DFT results

Compound & Symmetry & Theory & Mean atomic volume [Å3/atom] & experiment \\
\hline
lithium molybdenum chloride (LiMoCl6) & #148 & vdW-DF & 23.6 & - \\
zirconium ruthenium silicide (ZrRuSi) & #62 & r2SCAN meta-GGA & 16.1 & ZrRuSi (P-62m): volume 15.78 Å³/atom (diffraction) \\